Calculated properties

| Formula | Symmetry | Functional | Remark | Heat of formation [eV/atom] | measured |
|---|---|---|---|---|---|
| CaCdMg2O4 | Cmmm | r2SCAN meta-GGA | - | -2.45 | - |
| Cu2Ir | C2/m | SevenNet-0 (machine-learned potential) | - | 0.15 | - |
| Cd2Rb2SnTe4 | C2/m | DFT-LDA | - | -0.61 | - |
| AgScYZn | F-43m | r2SCAN meta-GGA | - | -0.34 | - |
| CuInS2 (copper indium sulfide) | P3m1 | HSE06 hybrid DFT | - | -0.52 | CuInS2 (I-42d): formation enthalpy -0.574 eV per atom (give or take 0.034, from 902 to 1,110 K, by Knudsen-cell mass spectrometry) |
| BGaLi2Se4 | I-4 | DFT (PBEsol) | - | -0.72 | - |
| AtCl2Li3 | Imm2 | r2SCAN+D3(BJ) | doubtful: it includes the strain energy of another functional's geometry | -1.84 | - |
| CaO5Sn2 | C2/c | DFT (PBEsol) | - | -2.00 | - |